* Co₄Cu₃Ag₃Al₄ in P-1: MACE-MPA-0 (machine-learned potential) atomic volume 13.4 Å^3/atom
* CaIrZn₂ in Cmcm: PET-OMat-S (machine-learned potential) atomic volume 19.5 Å^3/atom
* CuIn₂Se₃Cl in Cm: r2SCAN atomic volume 27.6 Å^3/atom
* Pt2AuPd5 in I4/mmm: EAM (force field) atomic volume 14.9 Å^3/atom
* NaAu₃Co₄O₈ in Imm2: PET-OMAD-S (machine-learned potential) atomic volume 10.8 Å^3/atom
* Na₃Sr₃AsPSb in P-6: HSE06 atomic volume 27.9 Å^3/atom
* CaMg₂AsSb in P3m1: HSE06 atomic volume 25.9 Å^3/atom
* NiWO4 in P21/c: PBEsol atomic volume 10.6 Å^3/atom; vs expt.: NiWO4 (P2/c): volume 10.65 Å³/atom (diffraction)
* Li₄SnPbS₄Se₂ in Cm: PBEsol atomic volume 23.3 Å^3/atom
* Nb₂MoAl₂ in P-1: r2SCAN atomic volume 16.4 Å^3/atom
* HfZr₃S₆ in C2/m: r2SCAN atomic volume 20.3 Å^3/atom
* InGa₂Al₃P₆ in C2: PBEsol atomic volume 21.1 Å^3/atom
* RbSrCl2Br in P4/mbm: PBEsol atomic volume 34.2 Å^3/atom
* wurtz-stannite Li₂CdGeS₄: HSE06 atomic volume 21.4 Å^3/atom; vs expt.: volume 21.10 Å³/atom (296 K, diffraction)
* Cd₃HgS₂Te₂ in P3m1: PBEsol atomic volume 29.3 Å^3/atom
* Hf2ZrNi4Si4 in Immm: vdW-DF2 atomic volume 15.0 Å^3/atom